First-principles data

Cu4CdCaSn2S8 in P-42m was studied in DFT (PBEsol), where its ΔHf equals -0.6 eV atom⁻¹.
Within PET-OMat-S (machine-learned potential), tetragonal barium aluminum tantalate (Ba2AlTaO6) in #123 (biaxially strained by -2% in the (100) plane) is found to have a volume per atom of 13 Å³/atom.
C14 Laves phase ThMn2 in #194 (sheared by +3% between the [0001] and [1-100] axes) was studied in r2SCAN meta-GGA, where its density of states within about 0.4 eV of the Fermi energy equals 1.058 states/eV per atom, its spin polarization near the Fermi level equals -33.75 %, its highest spin moment of any atom equals 3.629 μB, its E_strained − E_unstrained equals 1.954 meV atom⁻¹ and its shear stress component equals 1.016 GPa.
Si6CGe5 in P3m1 was studied in PW91, where its density of states within about 0.4 eV of the Fermi energy equals 0.079 states/eV per atom.
Experiment gives MoN (P63mc) a band gap of 0 eV (hexagonal, ordered, a metal, no gap). δ-MoN in P63mc was studied in r2SCAN meta-GGA, where its computed energy band gap equals 0.0 eV.
Within WC, MgZnSe2 in R-3m (-1% uniaxial strain along [0001]) (remark: doubtful: the gap is so narrow that the bands may be inverted) is found to have an electron effective mass of 0.21 m0.
orthorhombic titanium orthosilicate (TiSiO4) in #26 was studied in SCAN, where its computed minimum direct energy gap equals 4.221 eV.
Within TPSS, monoclinic ordered Ga0.25Al0.75N in #9 (remark: doubtful) is found to have an electron effective mass of 0.37 m0.
monoclinic TiPtSe4 in #10 (under an applied pressure of 4 GPa) was studied in r2SCAN+D3(BJ), where its lattice parameter a equals 5.553 Å, its b-axis lattice constant equals 3.609 Å, its lattice parameter c equals 6.017 Å, its D_calc equals 7.697 g/cc, its average nearest-neighbor distance ⟨dNN⟩ equals 2.514 Å and its shortest Pt–neighbor distance in the first coordination shell equals 2.500 Å.
Experiment gives Co (Fm-3m) a Young's modulus of 199.7 GPa (β (fcc), 298 K) and a C11 of 225 GPa (298 K). Experiment gives Co (P63/mmc) a shear modulus of 75 GPa. Within DFT (PBEsol), cubic cobalt (Co) in #225 is found to have a density of states within about 0.2 eV of the Fermi energy of 1.144 states/eV per atom, a mean Fermi velocity ⟨vF⟩ of 3.740 10⁵ m/s, a spin polarization near the Fermi level of -73.56 %, a Voigt–Reuss–Hill shear modulus of 115.6 GPa, an E_Hill of 298.9 GPa and a single-crystal elastic constant C11 of 332.0 GPa.
When LaAlO3 (perovskite, R-3c) is measured, the formation enthalpy is -1801.6 kJ/mol (298 K). Within DFT (PBEsol), tetragonal lanthanum aluminate (LaAlO3) in #140 is found to have a ΔHf of -3.5 eV atom⁻¹.
rhombohedral In3Ga3WO12 in #146 (biaxially strained by -2% in the (0001) plane) was studied in DFT (PBE), where its lattice parameter a equals 9.281 Å, its lattice parameter c equals 8.846 Å, its D_calc equals 7.016 g/cc, its average nearest-neighbor distance ⟨dNN⟩ equals 1.951 Å, its shortest In–neighbor distance in the first coordination shell equals 2.113 Å and its maximum first-shell In–neighbour separation r_max equals 2.628 Å.
tetragonal RuAg in #123 was studied in r2SCAN meta-GGA (remark: doubtful), where its highest spin moment of any atom equals 1.512 μB.
In the lab, WO3 (P21/c) shows a volume of 13.22 Å³/atom (diffraction). Within DFT (PBEsol), orthorhombic tungsten trioxide (WO3) in #63 is found to have a volume per atom of 14 Å³/atom.
Within SevenNet-l3i5+D3(BJ) (machine-learned potential), MgInGaO4 in R3m (remark: without LO-TO splitting) is found to have a highest Γ-point phonon frequency of 633 cm-1.
monoclinic La3LuO6 in #8 was studied in BLYP+D3(BJ)-ATM (remark: doubtful), where its harmonic mean of the directional hole effective masses equals 2.938 m0.
orthorhombic Mg4GdCu in #65 was studied in PBE+U, where its ΔHf equals -0.1 eV atom⁻¹.
hexagonal EuAgBi in #194 was studied in DFT (PBE) (remark: doubtful), where its density of states within about 0.2 eV of the Fermi energy equals 0.127 states/eV per atom and its spin polarization near the Fermi level equals 51.29 %.
Experimentally, CaTiO3 (Pnma) has a Debye temperature of 750 K. Experimentally, CaTiO3 (perovskite, Pnma) has a Poisson's ratio of 0.25, a longitudinal speed of sound of 8.84 km/s (isotropic aggregate) and a transverse speed of sound of 5.07 km/s (isotropic aggregate value). Within DFT (PBE), cubic calcium titanate is found to have a Poisson's ratio (Hill) of 0.253, a longitudinal acoustic velocity (polycrystalline average) of 9.025 km/s, a polycrystalline transverse sound velocity of 5.193 km/s and a Debye temperature from elastic wave velocities of 755.5 K.
Within DFT (PBEsol), FeCo3Ni in Cm (-2.25% biaxial strain in the (001) plane) (remark: doubtful) is found to have an E_strained − E_unstrained of 12.73 meV atom⁻¹.
tetragonal Na3TaO8 in #121 was studied in r2SCAN meta-GGA, where its electron effective mass equals 1.74 m0.
Within DFT-LDA, rhombohedral ordered Ga0.5Al0.5Sb in #160 (biaxially strained by -1% in the (0001) plane) is found to have a lattice parameter a of 4.251 Å, a lattice parameter c of 21.15 Å, a D_calc of 5.121 g/cc, an average nearest-neighbor distance ⟨dNN⟩ of 2.613 Å, a shortest Al–neighbor distance in the first coordination shell of 2.615 Å and a maximum first-shell Al–neighbour separation r_max of 2.640 Å.
Pb5HgSe5Te in P3m1 was studied in PET-OMat-S (machine-learned potential), where its volume per atom equals 37 Å³/atom.
Within r2SCAN meta-GGA, orthorhombic La2NBr3 in #72 (under an applied pressure of 3 GPa) is found to have a harmonic mean of the directional hole effective masses of 0.837 m0.
AlB2N3 in P63/mmc (at 3 GPa) was studied in SevenNet-l3i5+D3(BJ) (machine-learned potential) (remark: without LO-TO splitting), where its highest Γ-point phonon frequency equals 1392 cm-1.
Within PET-OMat-S (machine-learned potential), KLaSn2Se6 in P4/mmm is found to have a bulk modulus B of 43 GPa.
Measurements on NbSiAs (P4/nmm) find a volume of 16.04 Å³/atom (diffraction). Within r2SCAN meta-GGA, NbSiAs in P4/nmm is found to have a volume per atom of 16 Å³/atom.
Within r2SCAN meta-GGA, CaPt5 in P6/mmm is found to have a density of states within about 0.2 eV of the Fermi energy of 0.539 states/eV per atom.
Within DFT (PBE), monoclinic KFeTe2 in #15 (biaxially strained by +3% in the (010) plane) is found to have a computed minimum direct energy gap of 0.470 eV.
cubic tungsten disilicide (WSi2) in #225 was studied in PW91, where its density of states within about 0.2 eV of the Fermi energy equals 0.806 states/eV per atom.
Within DFT (PBE), 2H-LiNbS2 in P63/mmc (-3.6% uniaxial strain along [11-20]) is found to have a computed energy band gap of 0.7 eV.
Within DFT (PBEsol), KSrFe4As4 in C2/m (-0.5% uniaxial strain along [001]) is found to have a volume per atom of 18 Å³/atom.